Calculated properties

We ran PBEsol on ordered Ga0.5Al0.5N (P3m1, trigonal) and found that its average ε∞ is 5.171, its mean long-wavelength refractive index is 2.274 and its ne − no is 0.037. When Ga0.5Al0.5N (alloy, P63mc) is measured, the electronic permittivity is 4.4 (film, in the basal plane, infrared ellipsometry). When zinc-blende AlP (F-43m) is calculated with PBE, the average ε∞ is 8.143, the mean long-wavelength refractive index is 2.854 and the ne − no is 0.000. When it is measured, the electronic permittivity is 7.54 and the refractive index is 3.03 (near the band-gap wavelength). When ordered Ba0.5Sr0.5Te2O6 (Amm2, orthorhombic) is calculated with PBEsol, the average ε∞ is 4.666 and the mean long-wavelength refractive index is 2.160. When cubic BAs (F-43m, cubic) is calculated with PBEsol+D3(BJ), the average ε∞ is 9.967, the mean long-wavelength refractive index is 3.157 and the ne − no is 0.000. When it is measured, the refractive index is 3.29 (at 657 nm, Fabry-Perot interference). We ran PBEsol on ordered YScAl0.5In0.5N3 (P2/m, monoclinic) (remark: doubtful) and found that its average ε∞ is 9.490 and its mean long-wavelength refractive index is 3.081. When MgV2O6 (Amm2, orthorhombic) is calculated with PBEsol, the average ε∞ is 3.622 and the mean long-wavelength refractive index is 1.903. We ran PBEsol on ordered Ba0.5Sr0.5TiO3 (Fm-3m, cubic) and found that its average ε∞ is 6.571, its mean long-wavelength refractive index is 2.563 and its ne − no is 0.000. In the lab, Ba0.5Sr0.5TiO3 (alloy, Pm-3m) shows an electronic permittivity of 5.48 (298 K, square of refractive index, film deposited at 50% OMR, refractive index squared) and a refractive index of 2.37 (film, at 600 nm, 298 K). We ran PBE on MgCdZnO3 (P3m1, trigonal) (remark: doubtful) and found that its average ε∞ is 5.365 and its mean long-wavelength refractive index is 2.316. When Ti3F6Br5Cl (C2, monoclinic) is calculated with PBE+D3(BJ) (remark: doubtful), the average ε∞ is 3.793. When B4P3N (P-43m, cubic) is calculated with PBE (remark: doubtful), the average ε∞ is 9.013 and the mean long-wavelength refractive index is 3.002. We ran PBE on ScAlN2 (C2/m) and found that its average ε∞ is 8.071 and its mean long-wavelength refractive index is 2.841. We ran PBEsol on KRb2Au3Sb2 (R-3m) (remark: doubtful) and found that its average ε∞ is 9.630 and its mean long-wavelength refractive index is 3.103. We ran PBEsol on ZnSiN2 (R3m) (remark: doubtful) and found that its average ε∞ is 6.143 and its mean long-wavelength refractive index is 2.479. Experiment gives ZnSiN2 (Pna21) a refractive index of 2.179 (film, at 676.4 nm, in the basal plane, TE min guided mode, assumed to be n_x). When Y2Sc2In3N7 (Imm2) is calculated with r²SCAN, the average ε∞ is 8.488 and the mean long-wavelength refractive index is 2.913. We ran PBEsol on LuAlO3 (Imma) and found that its average ε∞ is 4.225 and its mean long-wavelength refractive index is 2.055. In experiments on LuAlO3 (Pnma), the refractive index is 1.94 (298 K, Ce-activated). When ordered SrHf0.5Ti0.5O3 (Fm-3m, cubic) is calculated with PBEsol, the average ε∞ is 5.226, the mean long-wavelength refractive index is 2.286 and the ne − no is 0.000. When PbAs2O6 (P-31m, trigonal) is calculated with PBEsol, the average ε∞ is 4.555, the mean long-wavelength refractive index is 2.134 and the ne − no is -0.002. Experiment gives PbAs2O6 (P-31m) a refractive index of 2.2 (average index). We ran PBEsol on TlAlF4 (P4/mmm, tetragonal) and found that its average ε∞ is 2.833, its mean long-wavelength refractive index is 1.683 and its ne − no is -0.115. We ran r²SCAN on ordered Ga0.5Al0.5P0.75As0.25 (Cm, monoclinic) and found that its average ε∞ is 8.675 and its mean long-wavelength refractive index is 2.945. When tetragonal BaTiO3 (P4mm) is calculated with PBEsol, the average ε∞ is 6.208 and the mean long-wavelength refractive index is 2.492. Experiment gives BaTiO3 (P4mm) an electronic permittivity of 5.3 (tetragonal perovskite, single crystal, ellipsometry) and a refractive index of 2.365 (at 546 nm). When Al2InF9 (P-3m1, trigonal) is calculated with PBEsol, the average ε∞ is 1.984, the mean long-wavelength refractive index is 1.409 and the ne − no is 0.007. When NaYSe2 (R-3m, rhombohedral) is calculated with r²SCAN, the average ε∞ is 5.356, the mean long-wavelength refractive index is 2.314 and the ne − no is -0.285. When GeSi2N4 (I-42d) is calculated with PBEsol, the average ε∞ is 5.052, the mean long-wavelength refractive index is 2.248 and the ne − no is -0.002. We ran PBEsol on Ga2Al2P3Cl3 (C2, monoclinic) (remark: doubtful) and found that its average ε∞ is 8.914 and its mean long-wavelength refractive index is 2.986. We ran PBE on Sc2InN3 (C2/m, monoclinic) and found that its average ε∞ is 9.370. When spinel ZnGa2O4 (Fd-3m) is calculated with PBEsol, the average ε∞ is 4.196, the mean long-wavelength refractive index is 2.048 and the ne − no is 0.000. When ZnGa2O4 (Fd-3m) is measured, the electronic permittivity is 3.78 (single crystal, infrared ellipsometry) and the refractive index is 1.936 (spinel, single crystal, at 800 nm, ellipsometry). We ran PBEsol on Sc2InCu3O6 (C2/m, monoclinic) and found that its average ε∞ is 5.813 and its mean long-wavelength refractive index is 2.411. We ran PBEsol on Ca3Ag3P2As (P-62m) (remark: doubtful) and found that its average ε∞ is 24.35 and its mean long-wavelength refractive index is 4.934. When BiNbO4 (I41/amd) is calculated with PBEsol, the average ε∞ is 5.287, the mean long-wavelength refractive index is 2.299 and the ne − no is 0.247. We ran r²SCAN on ordered Sc0.5Al0.25In0.25N (Pmmm, orthorhombic) (remark: doubtful) and found that its average ε∞ is 8.124 and its mean long-wavelength refractive index is 2.850. We ran PBE on YInScAlN4 (Cm, monoclinic) and found that its average ε∞ is 6.461 and its mean long-wavelength refractive index is 2.542. We ran PBEsol on Mg2Zn4S3Te3 (Cm) (remark: doubtful) and found that its average ε∞ is 6.670 and its mean long-wavelength refractive index is 2.583.